DFT results

* Cd4Zn4STe7 in Cm: MACE-MPA-0+D3(BJ) (machine-learned potential) bulk elastic modulus 45 GPa
* rhombohedral ordered Ta0.5Nb0.5P in #166: WC D(E) averaged from about 0.2 eV below to about 0.2 eV above EF 0.737 states/eV per atom, average band velocity magnitude at EF 6.134 10⁵ m/s
* monoclinic ordered Ga0.5Al1.5O3 in #8, +2% uniaxial strain along [100]: PBE calculated electronic band gap 3.60 eV [measured: Ga0.5Al1.5O3 (alloy, R-3c): band gap 7.88 eV (film, XPS energy-loss onset)]
* PdTa2S4Se2, 2D form, +2% biaxial strain in its plane: PBEsol calculated electronic band gap 0.00 eV
* orthorhombic Lu3GeN3O2 in #42: MACE-MPA-0 (machine-learned potential) V/N 12.0 Å³/atom
* wurtzite AlSb in P63mc: PET-OMat-S (machine-learned potential) VRH shear modulus G 28.02 GPa, E_Hill 70.14 GPa, C11 87.85 GPa, C12 31.71 GPa, C13 21.85 GPa, C33 97.07 GPa [measured: AlSb (F-43m): shear modulus 31.9 GPa, Young's modulus 83 GPa (polycrystal, 298 K)]
* Se in P3221, at 4.5 GPa: WC (remark: doubtful: the gap is so narrow that the bands may be crossed or inverted) calculated electronic band gap 0.02 eV [measured: Se (grey selenium) at ambient pressure: band gap 1.8 eV (300 K)]
* hexagonal IrCo in #194, +2.4% biaxial strain in the (0001) plane: PBE (remark: not the ground state) D(E) averaged from about 0.2 eV below to about 0.2 eV above EF 1.479 states/eV per atom, average band velocity magnitude at EF 2.968 10⁵ m/s, spin polarisation of the electronic states near the Fermi level -19.32 %, maximum local spin moment 1.610 μB, energy difference ΔE with respect to the unstrained lattice 26.81 meV per atom, half-trace of the in-plane stress tensor (compression negative) 12.91 GPa
* hexagonal TaGe in #194: LDA D(E) averaged from about 0.2 eV below to about 0.2 eV above EF 0.846 states/eV per atom, average band velocity magnitude at EF 4.054 10⁵ m/s
* CuCl2, 2D form, +1.5% uniaxial strain in its plane, at right angles to a shortest lattice vector: PBE (remark: doubtful) electron affinity (EA) 6.36 eV
* tetragonal ordered Cd0.5Zn0.5Te in #115: Stillinger-Weber (force field) V/N 31.1 Å³/atom
* corundum-type In2O3 in R-3c, +3% shear strain between [1-100] and [0001]: r2SCAN mean distance to the closest neighbouring atom 2.123 Å, minimum distance from In to its nearest neighbors 2.119 Å, distance from In to its farthest first-shell neighbor 2.287 Å
* tetragonal ordered PbZr0.5Ti0.5O3 in #123, started as P4/mmm: PBE (remark: doubtful) electron band mass 0.28 m0
* monoclinic In2GaSe2S in #8, +1.6% biaxial strain in the (100) plane: LDA calculated min. direct gap 0.364 eV
* tetragonal AuInO2 in #123: r²SCAN+D3(BJ) ΔHf -0.35 eV per atom
* tetragonal Mg2YPO2 in #139: PBEsol density ρ 3.776 g/cm³, mean distance to the closest neighbouring atom 2.206 Å, unit cell dimension a 3.924 Å, cell length c 11.45 Å, mean distance d_avg of the 2 nearest atoms from the Y site 2.307 Å
* cubic C in #227, at 12 GPa: LDA calculated min. direct gap 5.696 eV [measured: C (diamond, Fd-3m) at ambient pressure: smallest direct gap 7.0 eV (approximate, optical spectrum threshold)]
* rhombohedral Cr2AlTaSe6 in #146: PBEsol V/N 19.6 Å³/atom
* trigonal AlSc2N3 in #164: PET-MAD-S 1.6+D3(BJ) (machine-learned potential) V/N 10.1 Å³/atom
* FeGa2P3O12 in C2: PBE+U V/N 14.0 Å³/atom
* tetragonal NbCoAl2 in #119: PET-OMat-S (machine-learned potential) V/N 14.6 Å³/atom
* monoclinic Ga4Al3As7 in #8, +2.4% biaxial strain in the (100) plane: LDA unit cell dimension a 13.05 Å, lattice parameter b 4.086 Å, cell length c 12.23 Å, density ρ 4.530 g/cm³, mean distance to the closest neighbouring atom 2.446 Å, minimum distance from As to its nearest neighbors 2.444 Å
* hexagonal CuNi in #187, at 5 GPa: EAM (force field) V/N 11.1 Å³/atom
* high quartz (SiO2), -2% biaxial strain in the (11-20) plane: r²SCAN+D4 V/N 13.4 Å³/atom [measured: unstrained SiO2 (P6222): volume 13.23 Å³/atom (diffraction)]
* MoSSe in P-3m1: r2SCAN calculated min. direct gap 1.699 eV
* monoclinic ordered Mg0.2Zn0.8O in #8: PBE ΔHf -1.68 eV per atom
* 4H-SiC in #186: PBEsol V/N 10.4 Å³/atom [measured: SiC (R3m): volume 10.33 Å³/atom (diffraction)]
* orthorhombic Ti2TaVSi4 in #47, +2.4% uniaxial strain along [100], other dimensions held: PBEsol D(E) averaged from about 0.2 eV below to about 0.2 eV above EF 0.610 states/eV per atom, energy difference ΔE with respect to the unstrained lattice 6.322 meV per atom, uniaxial stress σ (positive in tension) 5.984 GPa
* Ge in P43212: optB88-vdW (remark: doubtful: the gap is so narrow that the bands may be crossed or inverted) calculated min. direct gap 0.141 eV
* Mg6ZnSe7 in R-3m: PBEsol+D3(BJ) calculated min. direct gap 1.347 eV
* tetragonal Ti2TaNi2Al11 in #99, +2% biaxial strain in the (100) plane: PET-OMat-S (machine-learned potential) energy difference ΔE with respect to the unstrained lattice 7.371 meV per atom, half-trace of the in-plane stress tensor (compression negative) 3.800 GPa
* L10 NiFe in #123, +1.5% uniaxial strain along [001]: PBE V/N 11.4 Å³/atom [measured: unstrained NiFe (P4/mmm): volume 11.49 Å³/atom (diffraction)]